Calculated properties

SrAt2 (strontium astatide) (space group P-3m1, #164)
functional: HSE06
calculated VBM–CBM gap: 3.7 eV

Cs2TeSe4 (space group C2/m)
functional: HSE06
calculated VBM–CBM gap: 1.7 eV

CaSnS3 (space group P2_1/c, #14)
functional: r²SCAN+rVV10
calculated VBM–CBM gap: 1.9 eV
lab value: CaSnS3 (orthorhombic, Pnma): band gap = 1.72 eV (film)

Pb2As3O6Br (space group P2_1/m, #11)
functional: HSE06
calculated VBM–CBM gap: 4.4 eV

Ra4VN4 (space group P-1, #2)
functional: r²SCAN+rVV10
calculated VBM–CBM gap: 0.3 eV

Fr2NiCl5 (space group P4/mmm, #123)
functional: HSE06
calculated VBM–CBM gap: 1.7 eV

TiMnRuSn (space group I-4m2, #119)
functional: r²SCAN
calculated VBM–CBM gap: 0.2 eV

Cu9In11Se20 (space group I-4)
functional: r²SCAN+rVV10
calculated VBM–CBM gap: 0.2 eV

AgAlSe2 (silver aluminium diselenide) (space group P3m1, #156)
functional: HSE06
calculated VBM–CBM gap: 1.9 eV
lab value: AgAlSe2 (I-42d): band gap = 2.55 eV

In2USnO8 (space group Cmmm, #65)
functional: HSE06
calculated VBM–CBM gap: 3.6 eV

Ba3Sr3Bi2N2 (space group P6_3/mmc, #194)
functional: HSE06
calculated VBM–CBM gap: 1.3 eV

CsPb2CrBr8 (space group P-1, #2)
functional: HSE06
calculated VBM–CBM gap: 3.0 eV

AuSc7S5 (space group Cmcm, #63)
functional: HSE06
calculated VBM–CBM gap: 0.0 eV

Mg4Mo2O9 (space group C2/c)
functional: HSE06
calculated VBM–CBM gap: 1.8 eV

ScUZr2N4 (space group P2/m, #10)
functional: HSE06
calculated VBM–CBM gap: 0.0 eV

Zr4ZnGeC2 (space group P-6m2, #187)
functional: r²SCAN
calculated VBM–CBM gap: 0.0 eV